{"compound": "HfSiO4", "space_group": "I41/amd", "system": "+2% biaxial strain in the (110) plane", "method": "vdW-DF-cx", "volume [Å³ per atom]": 11.0, "experiment": "unstrained HfSiO4 (I41/amd): volume 10.73 Å³/atom (diffraction)"}